crystal & symmetry & experimental value & theory & result \\
\hline
tetragonal Pd$_2$CaGe$_2$ & I4/mmm, no. 139 & band gap 0 eV (a metal, no gap) & r2SCAN & calculated band gap 0.0 eV \\
cubic Ti$_2$Sc$_2$O$_7$ & Fd$\bar{3}$m, no. 227 & - & DD-r2SCANH & excess of the least direct gap over the band gap by DD-r2SCANH 0.02 eV \\